Relaxed structures from a DFT study of K on W's site in WSe2 (P63/mmc)

They can include metastable forms and reference structures, such as a clean host or a free molecule. Learned potentials proposed many of the starting structures, and made any amorphous part.

A periodic cell (KSe76W37, charge +1), relaxed in r2SCAN+rVV10:
114
Lattice="-11.5501 -8.5737 0 -13.2001 5.7158 0 -6.6001 0 -13.1509" pbc="T T T"
Se -18.146 -4.366 -11.625
Se -29.358 -2.086 -11.626
Se -26.245 -1.963 -11.552
Se -16.485 -1.749 -11.553
Se -8.578 0.751 -11.625
Se -11.67 0.892 -11.553
Se -16.37 3.737 -11.557
Se -24.665 -4.78 -11.525
Se -21.346 -4.813 -11.468
Se -14.93 -4.811 -11.481
Se -13.249 -1.954 -11.527
Se -10.025 -2.001 -11.549
Se -23.038 -1.915 -11.524
Se -19.815 -1.747 -11.548
Se -24.781 0.915 -11.527
Se -21.462 1.008 -11.525
Se -18.165 1.032 -11.528
Se -14.842 0.959 -11.519
Se -19.795 3.917 -11.48
K -18.15 -6.66 -10.001
W -14.668 -6.795 -9.871
W -26.311 -3.849 -9.854
W -23.037 -3.817 -9.85
W -13.231 -3.849 -9.856
W -19.768 -3.587 -9.856
W -16.521 -3.593 -9.872
W -24.686 -0.976 -9.851
W -11.625 -0.996 -9.852
W -8.444 -1.037 -9.872
W -18.149 -0.854 -9.852
W -10.066 1.777 -9.855
W -19.812 1.965 -9.856
W -17.944 4.686 -9.868
W -21.448 -0.885 -9.849
W -14.845 -0.931 -9.847
W -23.15 1.871 -9.85
W -16.481 1.906 -9.849
W -13.204 1.901 -9.846
Se -14.936 -4.816 -8.255
Se -6.595 -1.791 -8.254
Se -16.237 -7.757 -8.169
Se -21.351 -4.81 -8.241
Se -11.586 -4.798 -8.177
Se -18.15 -4.463 -8.164
Se -26.269 -1.957 -8.162
Se -13.246 -1.961 -8.175
Se -10.005 -1.982 -8.162
Se -23.043 -1.915 -8.176
Se -19.81 -1.757 -8.156
Se -16.496 -1.777 -8.155
Se -8.496 0.803 -8.164
Se -21.458 1.012 -8.178
Se -18.169 1.033 -8.176
Se -14.845 0.959 -8.174
Se -16.386 3.755 -8.155
Se -13.119 3.801 -8.174
Se -11.656 0.892 -8.148
Se -18.147 -6.667 -4.962
Se -16.493 -3.806 -4.951
Se -8.25 -0.956 -4.951
Se -9.903 1.909 -4.951
Se -14.84 -6.668 -4.945
Se -11.546 -6.667 -4.929
Se -23.096 -3.804 -4.941
Se -19.801 -3.805 -4.95
Se -13.196 -3.813 -4.942
Se -9.903 -3.812 -4.94
Se -21.452 -0.951 -4.94
Se -11.55 -0.952 -4.943
Se -4.947 -0.955 -4.949
Se -18.148 -0.949 -4.945
Se -14.846 -0.949 -4.944
Se -19.801 1.908 -4.947
Se -16.498 1.907 -4.944
Se -13.2 1.91 -4.943
Se -14.847 4.769 -4.938
W -13.199 -7.619 -3.27
W -21.447 -4.762 -3.284
W -18.146 -4.761 -3.293
W -14.849 -4.761 -3.284
W -11.549 -4.761 -3.269
W -8.248 -4.76 -3.281
W -23.096 -1.904 -3.269
W -19.798 -1.903 -3.283
W -16.497 -1.904 -3.284
W -13.2 -1.905 -3.281
W -9.898 -1.903 -3.283
W -6.599 -1.904 -3.284
W -18.15 0.956 -3.282
W -14.848 0.956 -3.281
W -11.549 0.956 -3.283
W -8.248 0.954 -3.295
W -4.948 0.954 -3.292
W -16.499 3.812 -3.282
W -13.196 3.812 -3.28
Se -14.858 -6.665 -1.62
Se -11.548 -6.667 -1.6
Se -23.094 -3.816 -1.615
Se -19.793 -3.811 -1.625
Se -16.5 -3.811 -1.623
Se -13.206 -3.806 -1.615
Se -9.893 -3.803 -1.615
Se -6.599 -3.807 -1.618
Se -18.146 -0.951 -1.621
Se -14.85 -0.95 -1.62
Se -21.44 -0.948 -1.615
Se -11.548 -0.95 -1.62
Se -8.247 -0.946 -1.625
Se -4.95 -0.948 -1.624
Se -16.5 1.907 -1.619
Se -13.198 1.909 -1.617
Se -9.894 1.904 -1.625
Se -6.6 1.908 -1.633
Se -14.849 4.759 -1.615

A periodic cell (KSe76W37, charge -2, atomic moments summing to 0.9 μB), relaxed in r2SCAN+rVV10:
114
Lattice="-11.5501 -8.5737 0 -13.2001 5.7158 0 -6.6001 0 -13.1509" pbc="T T T"
Se -18.159 -4.452 -11.592
Se -29.42 -2.09 -11.6
Se -26.277 -1.978 -11.554
Se -16.497 -1.789 -11.555
Se -8.495 0.791 -11.566
Se -24.694 -4.802 -11.536
Se -21.398 -4.805 -11.489
Se -14.941 -4.833 -11.469
Se -13.255 -1.969 -11.535
Se -10.007 -1.996 -11.543
Se -23.058 -1.931 -11.529
Se -19.823 -1.791 -11.539
Se -24.797 0.9 -11.534
Se -14.853 0.938 -11.547
Se -11.653 0.886 -11.54
Se -21.477 0.986 -11.534
Se -18.174 1.004 -11.532
Se -16.408 3.73 -11.544
Se -19.81 3.862 -11.488
W -14.7 -6.819 -9.864
K -18.109 -6.664 -9.865
W -26.324 -3.864 -9.864
W -13.246 -3.867 -9.863
W -23.061 -3.841 -9.864
W -19.807 -3.659 -9.864
W -16.54 -3.627 -9.863
W -24.703 -0.997 -9.864
W -11.631 -1.018 -9.863
W -8.405 -1.04 -9.864
W -21.459 -0.899 -9.864
W -18.156 -0.881 -9.864
W -14.853 -0.933 -9.863
W -10.028 1.803 -9.864
W -23.168 1.855 -9.864
W -19.826 1.94 -9.864
W -16.474 1.872 -9.864
W -13.235 1.873 -9.863
W -18.013 4.661 -9.864
Se -14.94 -4.833 -8.257
Se -21.398 -4.804 -8.238
Se -11.596 -4.816 -8.194
Se -26.277 -1.977 -8.173
Se -13.254 -1.97 -8.192
Se -10.006 -1.996 -8.185
Se -23.058 -1.93 -8.198
Se -19.823 -1.792 -8.188
Se -16.498 -1.789 -8.171
Se -8.493 0.793 -8.163
Se -14.853 0.938 -8.18
Se -11.653 0.887 -8.187
Se -21.477 0.987 -8.193
Se -18.173 1.004 -8.195
Se -16.408 3.731 -8.183
Se -13.143 3.772 -8.191
Se -19.809 3.863 -8.24
Se -16.22 -7.806 -8.128
Se -18.158 -4.453 -8.136
Se -18.148 -6.667 -4.969
Se -14.844 -6.668 -4.953
Se -19.804 -3.807 -4.957
Se -16.495 -3.809 -4.958
Se -18.15 -0.952 -4.953
Se -14.848 -0.952 -4.951
Se -11.551 -0.953 -4.953
Se -8.25 -0.956 -4.959
Se -4.949 -0.956 -4.956
Se -19.801 1.906 -4.954
Se -16.5 1.906 -4.951
Se -13.202 1.908 -4.951
Se -9.904 1.908 -4.959
Se -11.548 -6.668 -4.939
Se -23.1 -3.807 -4.949
Se -13.198 -3.814 -4.949
Se -9.903 -3.813 -4.947
Se -21.454 -0.953 -4.948
Se -14.85 4.766 -4.948
W -13.2 -7.621 -3.278
W -21.451 -4.762 -3.289
W -18.149 -4.761 -3.299
W -14.85 -4.763 -3.287
W -11.55 -4.762 -3.276
W -8.249 -4.763 -3.287
W -23.098 -1.906 -3.276
W -19.8 -1.905 -3.288
W -16.499 -1.906 -3.29
W -13.2 -1.906 -3.287
W -9.899 -1.905 -3.289
W -6.6 -1.905 -3.289
W -18.151 0.954 -3.289
W -14.85 0.954 -3.287
W -11.551 0.954 -3.289
W -8.25 0.953 -3.301
W -4.949 0.953 -3.297
W -16.5 3.811 -3.287
W -13.199 3.812 -3.287
Se -14.856 -6.668 -1.621
Se -11.55 -6.668 -1.607
Se -23.099 -3.814 -1.617
Se -19.798 -3.812 -1.627
Se -16.501 -3.812 -1.626
Se -13.204 -3.808 -1.618
Se -9.896 -3.807 -1.618
Se -6.601 -3.81 -1.622
Se -21.445 -0.95 -1.617
Se -18.148 -0.953 -1.626
Se -14.851 -0.952 -1.624
Se -11.549 -0.952 -1.624
Se -8.249 -0.948 -1.63
Se -4.951 -0.949 -1.626
Se -16.501 1.905 -1.624
Se -13.199 1.907 -1.622
Se -9.897 1.903 -1.63
Se -6.601 1.906 -1.636
Se -14.85 4.76 -1.618

A periodic cell (KSe76W37, atomic moments summing to 0.9 μB), relaxed in r2SCAN+rVV10:
114
Lattice="-11.5501 -8.5737 0 -13.2001 5.7158 0 -6.6001 0 -13.1509" pbc="T T T"
Se -18.162 -4.336 -11.639
Se -29.344 -2.104 -11.639
Se -8.564 0.776 -11.631
Se -24.682 -4.778 -11.519
Se -21.381 -4.782 -11.486
Se -14.955 -4.814 -11.456
Se -26.25 -1.957 -11.539
Se -13.255 -1.95 -11.516
Se -10.019 -1.987 -11.532
Se -23.05 -1.901 -11.511
Se -19.825 -1.73 -11.536
Se -16.489 -1.743 -11.541
Se -24.796 0.925 -11.515
Se -11.673 0.902 -11.539
Se -21.477 1.013 -11.517
Se -18.167 1.033 -11.515
Se -14.847 0.96 -11.511
Se -16.375 3.734 -11.537
Se -19.797 3.893 -11.489
K -18.117 -6.637 -10.057
W -14.68 -6.804 -9.853
W -19.794 -3.599 -9.875
W -16.543 -3.582 -9.851
W -8.411 -1.011 -9.871
W -10.037 1.803 -9.87
W -17.981 4.682 -9.875
W -26.314 -3.841 -9.844
W -23.051 -3.814 -9.849
W -13.243 -3.842 -9.843
W -24.697 -0.966 -9.839
W -11.629 -0.99 -9.847
W -21.454 -0.872 -9.839
W -18.152 -0.85 -9.843
W -14.848 -0.924 -9.835
W -23.16 1.876 -9.841
W -16.479 1.902 -9.836
W -13.217 1.904 -9.838
W -19.824 1.966 -9.849
Se -16.259 -7.744 -8.176
Se -21.366 -4.791 -8.246
Se -14.95 -4.813 -8.244
Se -11.596 -4.787 -8.167
Se -18.154 -4.474 -8.174
Se -26.272 -1.953 -8.15
Se -13.245 -1.951 -8.165
Se -9.994 -1.961 -8.17
Se -23.049 -1.91 -8.173
Se -19.813 -1.772 -8.161
Se -6.597 -1.805 -8.244
Se -8.448 0.843 -8.194
Se -11.636 0.91 -8.16
Se -21.469 1.017 -8.168
Se -18.178 1.034 -8.169
Se -14.845 0.964 -8.158
Se -16.405 3.768 -8.158
Se -13.127 3.802 -8.166
Se -16.5 -1.764 -8.142
Se -18.148 -6.667 -4.961
Se -16.496 -3.806 -4.952
Se -8.25 -0.955 -4.952
Se -9.903 1.908 -4.952
Se -14.841 -6.669 -4.945
Se -11.547 -6.667 -4.928
Se -23.098 -3.805 -4.941
Se -19.802 -3.806 -4.95
Se -13.197 -3.813 -4.941
Se -9.904 -3.812 -4.94
Se -21.454 -0.952 -4.939
Se -11.55 -0.952 -4.945
Se -4.948 -0.955 -4.949
Se -18.15 -0.95 -4.945
Se -14.847 -0.95 -4.944
Se -19.801 1.908 -4.946
Se -16.5 1.907 -4.943
Se -13.2 1.909 -4.944
Se -14.848 4.768 -4.938
W -13.2 -7.62 -3.268
W -21.448 -4.763 -3.283
W -18.149 -4.761 -3.292
W -14.851 -4.762 -3.283
W -11.55 -4.761 -3.268
W -8.249 -4.76 -3.281
W -23.097 -1.905 -3.267
W -19.799 -1.904 -3.282
W -16.499 -1.904 -3.283
W -13.2 -1.904 -3.281
W -9.899 -1.903 -3.282
W -6.6 -1.904 -3.283
W -18.151 0.955 -3.281
W -14.85 0.955 -3.28
W -11.55 0.955 -3.283
W -8.249 0.954 -3.294
W -4.949 0.954 -3.29
W -16.5 3.812 -3.28
W -13.198 3.811 -3.279
Se -14.859 -6.665 -1.617
Se -11.549 -6.667 -1.598
Se -23.096 -3.817 -1.613
Se -19.795 -3.812 -1.622
Se -16.502 -3.81 -1.621
Se -13.208 -3.806 -1.614
Se -9.893 -3.803 -1.614
Se -6.601 -3.808 -1.616
Se -18.147 -0.951 -1.62
Se -14.851 -0.95 -1.619
Se -11.549 -0.95 -1.619
Se -21.441 -0.947 -1.613
Se -8.247 -0.946 -1.624
Se -4.951 -0.948 -1.621
Se -16.501 1.906 -1.617
Se -13.198 1.907 -1.616
Se -9.895 1.903 -1.624
Se -6.601 1.908 -1.63
Se -14.85 4.758 -1.613

A periodic cell (KSe36W17, charge +1), relaxed in HSE06:
54
Lattice="9.9001 0 0 4.95 8.5737 0 0 0 13.1509" pbc="T T T"
Se 2.07 0.699 1.491
Se 7.861 0.725 1.485
Se 9.881 4.297 1.494
Se 4.971 0.922 1.631
Se 8.295 6.704 1.627
Se 11.523 6.698 1.626
Se 3.254 3.783 1.716
Se 6.626 3.779 1.73
Se 4.942 6.709 1.729
K 9.911 1.91 2.761
W 3.396 1.813 3.344
W 8.247 4.894 3.338
W 11.518 4.896 3.34
W 6.718 7.551 3.344
W 9.907 7.625 3.339
W 13.072 7.575 3.34
W 6.503 1.816 3.358
W 4.937 4.754 3.352
Se 1.728 0.892 4.928
Se 8.206 0.926 4.912
Se 9.894 3.912 4.928
Se 3.245 3.784 4.954
Se 6.634 3.791 4.965
Se 4.947 6.708 4.961
Se 4.951 0.92 5.062
Se 8.285 6.682 5.065
Se 11.53 6.692 5.062
Se 3.296 1.901 8.214
Se 6.603 1.899 8.211
Se 9.9 1.906 8.219
Se 4.947 4.761 8.205
Se 8.255 4.758 8.209
Se 11.544 4.759 8.211
Se 6.6 7.626 8.212
Se 9.899 7.621 8.216
Se 13.197 7.626 8.21
W 1.654 0.959 9.868
W 4.956 0.96 9.86
W 8.258 0.957 9.867
W 3.305 3.816 9.857
W 6.603 3.816 9.852
W 9.904 3.817 9.867
W 4.953 6.672 9.852
W 8.253 6.669 9.857
W 11.555 6.671 9.858
Se 3.303 1.909 11.511
Se 6.598 1.91 11.507
Se 9.899 1.906 11.523
Se 4.949 4.764 11.506
Se 8.24 4.764 11.507
Se 11.554 4.766 11.509
Se 6.595 7.612 11.506
Se 9.898 7.618 11.507
Se 13.201 7.614 11.506

A periodic cell (KSe36W17, net moment 1 μB), relaxed in HSE06:
54
Lattice="9.9001 0 0 4.95 8.5737 0 0 0 13.1509" pbc="T T T"
Se 1.976 0.734 1.504
Se 7.952 0.775 1.506
Se 9.878 4.217 1.505
Se 4.959 0.922 1.628
Se 8.3 6.703 1.605
Se 11.524 6.7 1.624
Se 3.225 3.766 1.723
Se 6.625 3.789 1.702
Se 4.944 6.683 1.696
K 9.929 1.931 2.981
W 3.386 1.787 3.338
W 6.522 1.824 3.324
W 4.931 4.741 3.322
W 8.242 4.911 3.303
W 11.498 4.901 3.331
W 6.712 7.538 3.296
W 9.905 7.626 3.329
W 13.099 7.582 3.314
Se 8.167 0.901 4.95
Se 3.242 3.779 4.931
Se 6.631 3.798 4.929
Se 4.953 6.69 4.927
Se 1.787 0.855 4.968
Se 4.973 0.924 5.036
Se 9.885 3.995 4.974
Se 8.276 6.692 5.043
Se 11.54 6.705 5.034
Se 3.296 1.901 8.212
Se 6.602 1.901 8.212
Se 9.9 1.905 8.217
Se 4.947 4.761 8.206
Se 8.251 4.76 8.212
Se 11.545 4.761 8.211
Se 6.598 7.624 8.214
Se 9.899 7.621 8.215
Se 13.199 7.624 8.211
W 1.654 0.957 9.869
W 4.955 0.959 9.862
W 8.256 0.957 9.867
W 3.305 3.814 9.858
W 6.602 3.815 9.858
W 9.904 3.816 9.867
W 4.953 6.67 9.858
W 8.252 6.671 9.861
W 11.556 6.671 9.861
Se 3.303 1.907 11.513
Se 6.597 1.907 11.512
Se 9.899 1.906 11.522
Se 4.947 4.761 11.511
Se 8.242 4.763 11.51
Se 11.554 4.764 11.511
Se 6.596 7.613 11.511
Se 9.899 7.619 11.51
Se 13.2 7.615 11.511

A periodic cell (KSe36W17, charge -1), relaxed in HSE06:
54
Lattice="9.9001 0 0 4.95 8.5737 0 0 0 13.1509" pbc="T T T"
Se 1.917 0.783 1.538
Se 9.893 4.143 1.537
Se 8.068 0.845 1.572
Se 4.983 0.93 1.572
Se 8.312 6.706 1.581
Se 11.545 6.719 1.575
Se 3.214 3.761 1.714
Se 6.63 3.802 1.681
Se 4.956 6.684 1.674
K 9.968 1.956 3.237
W 3.426 1.762 3.3
W 6.519 1.837 3.292
W 4.936 4.749 3.292
W 8.236 4.921 3.29
W 11.494 4.947 3.297
W 6.719 7.527 3.281
W 9.931 7.644 3.294
W 13.114 7.577 3.289
Se 3.222 3.766 4.878
Se 6.631 3.803 4.901
Se 4.96 6.689 4.902
Se 1.89 0.804 5.014
Se 4.992 0.928 5.019
Se 8.102 0.863 4.98
Se 9.895 4.107 5.026
Se 8.304 6.707 5.004
Se 11.55 6.72 5.014
Se 3.312 1.911 8.211
Se 6.612 1.911 8.212
Se 9.912 1.912 8.21
Se 4.959 4.768 8.208
Se 8.258 4.769 8.212
Se 11.561 4.769 8.21
Se 6.609 7.627 8.213
Se 9.911 7.629 8.214
Se 13.212 7.629 8.21
W 1.667 0.963 9.864
W 4.967 0.967 9.863
W 8.268 0.965 9.863
W 3.316 3.821 9.861
W 6.613 3.821 9.863
W 9.917 3.823 9.862
W 4.965 6.676 9.861
W 8.264 6.678 9.862
W 11.57 6.678 9.861
Se 3.312 1.912 11.514
Se 6.612 1.911 11.515
Se 9.912 1.913 11.517
Se 4.959 4.767 11.515
Se 8.258 4.769 11.511
Se 11.564 4.77 11.512
Se 6.609 7.624 11.513
Se 9.913 7.626 11.51
Se 13.212 7.627 11.513

A periodic cell (KSe36W17, charge -2, net moment 1 μB), relaxed in HSE06:
54
Lattice="9.9001 0 0 4.95 8.5737 0 0 0 13.1509" pbc="T T T"
Se 1.866 0.813 1.537
Se 9.888 4.079 1.535
Se 8.06 0.843 1.555
Se 4.957 0.932 1.588
Se 8.288 6.692 1.582
Se 11.531 6.691 1.587
Se 3.257 3.786 1.683
Se 6.628 3.796 1.673
Se 4.951 6.698 1.667
W 3.382 1.811 3.285
W 6.519 1.837 3.284
K 9.922 1.926 3.283
W 4.947 4.765 3.284
W 8.256 4.899 3.286
W 11.507 4.885 3.285
W 6.708 7.557 3.282
W 9.902 7.624 3.284
W 13.104 7.577 3.284
Se 3.258 3.787 4.886
Se 6.627 3.795 4.896
Se 4.953 6.699 4.901
Se 1.867 0.813 5.029
Se 8.062 0.842 5.013
Se 4.958 0.93 4.981
Se 9.888 4.076 5.037
Se 8.286 6.694 4.987
Se 11.533 6.69 4.982
Se 3.3 1.905 8.206
Se 6.599 1.904 8.207
Se 9.9 1.905 8.204
Se 4.948 4.762 8.204
Se 8.247 4.762 8.206
Se 11.55 4.762 8.204
Se 6.598 7.62 8.207
Se 9.899 7.622 8.21
Se 13.2 7.622 8.205
W 1.655 0.956 9.86
W 4.953 0.96 9.861
W 8.254 0.956 9.86
W 3.304 3.814 9.86
W 6.602 3.814 9.86
W 9.904 3.816 9.859
W 4.953 6.67 9.859
W 8.25 6.67 9.86
W 11.557 6.67 9.859
Se 3.299 1.904 11.515
Se 6.601 1.903 11.515
Se 9.9 1.905 11.516
Se 4.949 4.761 11.515
Se 8.248 4.761 11.512
Se 11.55 4.762 11.513
Se 6.598 7.619 11.513
Se 9.9 7.619 11.509
Se 13.2 7.62 11.513

A periodic cell (KSe36W17, charge -3, net moment 2 μB), relaxed in HSE06:
54
Lattice="9.9001 0 0 4.95 8.5737 0 0 0 13.1509" pbc="T T T"
Se 1.863 0.825 1.527
Se 8.069 0.85 1.55
Se 9.897 4.071 1.525
Se 4.966 0.928 1.569
Se 8.28 6.692 1.599
Se 11.535 6.705 1.576
Se 3.246 3.78 1.694
Se 6.623 3.798 1.673
Se 4.949 6.689 1.669
W 3.403 1.79 3.285
W 6.507 1.839 3.283
K 9.927 1.927 3.283
W 4.942 4.758 3.284
W 8.255 4.879 3.284
W 11.502 4.91 3.283
W 6.69 7.565 3.284
W 9.914 7.636 3.284
W 13.108 7.57 3.286
Se 3.245 3.781 4.875
Se 6.623 3.797 4.894
Se 4.95 6.689 4.901
Se 1.863 0.826 5.04
Se 8.072 0.848 5.018
Se 4.968 0.926 4.999
Se 9.896 4.069 5.044
Se 8.28 6.692 4.97
Se 11.535 6.701 4.992
Se 3.3 1.905 8.204
Se 6.6 1.904 8.205
Se 9.9 1.905 8.202
Se 4.948 4.763 8.201
Se 8.247 4.762 8.204
Se 11.549 4.762 8.202
Se 6.597 7.62 8.205
Se 9.898 7.622 8.208
Se 13.2 7.623 8.202
W 1.655 0.955 9.86
W 4.953 0.96 9.861
W 8.254 0.957 9.86
W 3.304 3.814 9.86
W 6.601 3.813 9.86
W 9.904 3.817 9.86
W 4.952 6.67 9.859
W 8.249 6.67 9.86
W 11.557 6.67 9.858
Se 3.298 1.904 11.518
Se 6.602 1.903 11.518
Se 9.9 1.905 11.517
Se 4.949 4.761 11.518
Se 8.247 4.761 11.514
Se 11.551 4.763 11.515
Se 6.597 7.619 11.516
Se 9.9 7.618 11.512
Se 13.2 7.621 11.515

A periodic cell (KSe36W17, charge -4, net moment 1 μB), relaxed in HSE06:
54
Lattice="9.9001 0 0 4.95 8.5737 0 0 0 13.1509" pbc="T T T"
Se 1.858 0.832 1.533
Se 8.067 0.85 1.548
Se 9.888 4.025 1.533
Se 4.966 0.93 1.589
Se 8.28 6.665 1.598
Se 11.521 6.684 1.561
Se 3.253 3.794 1.687
Se 6.593 3.815 1.655
Se 4.945 6.72 1.682
W 3.392 1.823 3.287
W 6.511 1.879 3.281
K 9.919 1.898 3.308
W 4.935 4.776 3.285
W 8.232 4.843 3.283
W 11.503 4.901 3.284
W 6.722 7.578 3.287
W 9.916 7.605 3.284
W 13.058 7.566 3.288
Se 3.252 3.794 4.884
Se 6.596 3.814 4.908
Se 4.945 6.716 4.894
Se 8.055 0.84 5.035
Se 4.971 0.927 4.978
Se 9.888 4.039 5.048
Se 8.281 6.662 4.969
Se 11.519 6.681 5.007
Se 1.874 0.821 5.053
Se 3.301 1.906 8.202
Se 6.601 1.903 8.201
Se 9.902 1.906 8.199
Se 4.95 4.765 8.195
Se 8.245 4.761 8.199
Se 11.55 4.761 8.196
Se 6.597 7.616 8.199
Se 9.9 7.622 8.205
Se 13.199 7.624 8.196
W 1.658 0.951 9.857
W 4.956 0.961 9.861
W 8.254 0.956 9.857
W 3.304 3.817 9.859
W 6.6 3.811 9.858
W 9.903 3.819 9.858
W 4.952 6.669 9.859
W 8.247 6.668 9.858
W 11.558 6.665 9.857
Se 3.299 1.904 11.518
Se 6.605 1.902 11.521
Se 9.902 1.904 11.515
Se 4.951 4.763 11.522
Se 8.245 4.76 11.517
Se 11.549 4.762 11.519
Se 6.598 7.618 11.517
Se 9.901 7.617 11.512
Se 13.199 7.622 11.516

A periodic cell (KSe36W17, charge -5), relaxed in HSE06:
54
Lattice="9.9001 0 0 4.95 8.5737 0 0 0 13.1509" pbc="T T T"
Se 1.851 0.85 1.54
Se 8.072 0.852 1.518
Se 9.911 4.048 1.538
Se 4.974 0.937 1.574
Se 8.282 6.695 1.609
Se 11.553 6.706 1.584
Se 3.277 3.798 1.685
Se 6.63 3.81 1.663
Se 4.966 6.694 1.673
W 3.409 1.819 3.286
W 6.512 1.856 3.281
K 9.897 1.904 3.289
W 4.96 4.767 3.287
W 8.274 4.868 3.282
W 11.53 4.898 3.286
W 6.694 7.585 3.292
W 9.924 7.639 3.287
W 13.125 7.566 3.294
Se 3.277 3.797 4.888
Se 6.636 3.808 4.897
Se 4.965 6.686 4.915
Se 1.856 0.846 5.04
Se 4.979 0.937 4.996
Se 9.913 4.045 5.034
Se 8.285 6.691 4.965
Se 11.549 6.701 4.992
Se 8.073 0.847 5.057
Se 3.314 1.913 8.201
Se 6.615 1.908 8.199
Se 9.917 1.917 8.207
Se 4.966 4.773 8.192
Se 8.254 4.77 8.2
Se 11.566 4.771 8.2
Se 6.607 7.619 8.199
Se 9.915 7.63 8.206
Se 13.212 7.634 8.194
W 1.677 0.953 9.86
W 4.967 0.971 9.864
W 8.266 0.964 9.862
W 3.324 3.825 9.862
W 6.609 3.815 9.862
W 9.914 3.836 9.864
W 4.96 6.676 9.863
W 8.258 6.675 9.863
W 11.573 6.675 9.861
Se 3.314 1.913 11.526
Se 6.618 1.908 11.532
Se 9.918 1.915 11.517
Se 4.968 4.772 11.533
Se 8.251 4.77 11.524
Se 11.566 4.772 11.523
Se 6.608 7.623 11.526
Se 9.916 7.63 11.519
Se 13.211 7.633 11.524

A periodic cell (KSe36W17, charge -1), relaxed in HSE06:
54
Lattice="9.9001 0 0 4.95 8.5737 0 0 0 13.1509" pbc="T T T"
Se 1.858 0.821 1.548
Se 8.04 0.831 1.547
Se 4.943 0.933 1.604
Se 9.889 4.063 1.552
Se 8.285 6.69 1.575
Se 11.524 6.675 1.6
Se 3.286 3.805 1.666
Se 6.64 3.796 1.672
Se 4.954 6.715 1.673
W 3.361 1.845 3.283
W 6.521 1.831 3.285
K 9.899 1.906 3.292
W 4.96 4.77 3.284
W 11.527 4.85 3.285
W 8.275 4.896 3.285
W 6.729 7.576 3.283
W 9.891 7.614 3.284
W 13.09 7.589 3.283
Se 3.287 3.804 4.902
Se 6.639 3.795 4.896
Se 4.955 6.716 4.893
Se 1.864 0.816 5.021
Se 8.035 0.828 5.025
Se 4.942 0.931 4.963
Se 9.89 4.067 5.023
Se 8.286 6.69 4.992
Se 11.526 6.675 4.968
Se 3.3 1.906 8.208
Se 6.599 1.905 8.208
Se 9.9 1.904 8.205
Se 4.949 4.763 8.206
Se 8.248 4.763 8.207
Se 11.551 4.762 8.206
Se 6.599 7.62 8.209
Se 9.9 7.622 8.21
Se 13.2 7.621 8.207
W 1.655 0.957 9.86
W 4.954 0.96 9.86
W 8.254 0.957 9.859
W 3.305 3.815 9.859
W 6.603 3.814 9.859
W 9.905 3.816 9.858
W 4.954 6.671 9.859
W 8.252 6.671 9.859
W 11.557 6.671 9.859
Se 3.299 1.905 11.513
Se 6.6 1.905 11.512
Se 9.899 1.906 11.513
Se 4.95 4.762 11.513
Se 8.249 4.762 11.509
Se 11.55 4.762 11.511
Se 6.599 7.62 11.511
Se 9.9 7.62 11.508
Se 13.199 7.62 11.511

A periodic cell (KSe36W17, charge +1, net moment 2 μB), relaxed in HSE06:
54
Lattice="9.9001 0 0 4.95 8.5737 0 0 0 13.1509" pbc="T T T"
Se 8.304 6.71 1.518
Se 1.898 0.763 1.557
Se 8.08 0.842 1.561
Se 4.989 0.92 1.577
Se 9.85 4.145 1.566
Se 11.525 6.707 1.574
Se 3.226 3.771 1.686
Se 6.62 3.794 1.674
Se 4.95 6.682 1.664
W 3.402 1.774 3.276
W 6.523 1.832 3.299
K 9.962 1.953 3.284
W 4.932 4.749 3.285
W 8.207 4.945 3.288
W 11.492 4.92 3.294
W 6.731 7.494 3.283
W 9.903 7.625 3.285
W 13.1 7.586 3.272
Se 3.227 3.768 4.883
Se 6.616 3.803 4.907
Se 4.944 6.69 4.896
Se 1.898 0.75 4.999
Se 4.967 0.917 4.994
Se 8.072 0.857 5.008
Se 9.862 4.135 5.018
Se 11.539 6.723 4.995
Se 8.309 6.701 5.051
Se 3.298 1.903 8.211
Se 6.598 1.904 8.211
Se 9.899 1.903 8.206
Se 4.945 4.76 8.209
Se 8.248 4.761 8.213
Se 11.545 4.761 8.21
Se 6.596 7.619 8.213
Se 9.9 7.623 8.215
Se 13.201 7.62 8.21
W 1.653 0.957 9.859
W 4.955 0.96 9.861
W 8.256 0.958 9.859
W 3.303 3.813 9.859
W 6.601 3.814 9.858
W 9.904 3.813 9.859
W 4.953 6.669 9.86
W 8.253 6.672 9.859
W 11.558 6.672 9.857
Se 3.296 1.901 11.508
Se 6.6 1.906 11.509
Se 9.898 1.904 11.512
Se 4.946 4.759 11.509
Se 8.246 4.761 11.505
Se 11.548 4.762 11.507
Se 6.597 7.62 11.505
Se 9.902 7.62 11.503
Se 13.199 7.619 11.507

A periodic cell (KSe36W17, charge -2, net moment 3 μB), relaxed in HSE06:
54
Lattice="9.9001 0 0 4.95 8.5737 0 0 0 13.1509" pbc="T T T"
Se 1.848 0.831 1.532
Se 8.063 0.845 1.528
Se 9.893 4.054 1.536
Se 4.959 0.929 1.59
Se 8.278 6.69 1.589
Se 11.532 6.695 1.59
Se 3.269 3.795 1.677
Se 6.629 3.798 1.671
Se 4.952 6.7 1.673
W 3.372 1.822 3.284
W 6.525 1.836 3.283
K 9.904 1.911 3.284
W 4.949 4.762 3.284
W 8.27 4.873 3.285
W 11.514 4.869 3.285
W 6.702 7.584 3.285
W 9.905 7.625 3.284
W 13.103 7.588 3.286
Se 3.269 3.794 4.893
Se 6.629 3.797 4.897
Se 4.952 6.7 4.898
Se 1.849 0.829 5.034
Se 8.065 0.844 5.041
Se 4.961 0.928 4.978
Se 9.894 4.051 5.035
Se 8.28 6.688 4.98
Se 11.532 6.692 4.98
Se 3.3 1.904 8.205
Se 6.601 1.903 8.204
Se 9.901 1.905 8.204
Se 4.949 4.763 8.202
Se 8.248 4.762 8.204
Se 11.55 4.763 8.202
Se 6.598 7.621 8.205
Se 9.898 7.621 8.209
Se 13.2 7.624 8.202
W 1.656 0.956 9.86
W 4.954 0.96 9.86
W 8.254 0.957 9.859
W 3.305 3.814 9.859
W 6.601 3.813 9.859
W 9.904 3.817 9.859
W 4.952 6.67 9.86
W 8.249 6.67 9.859
W 11.557 6.671 9.858
Se 3.299 1.904 11.517
Se 6.602 1.904 11.517
Se 9.9 1.906 11.515
Se 4.95 4.762 11.517
Se 8.249 4.761 11.513
Se 11.55 4.763 11.514
Se 6.598 7.62 11.515
Se 9.899 7.619 11.51
Se 13.199 7.622 11.514
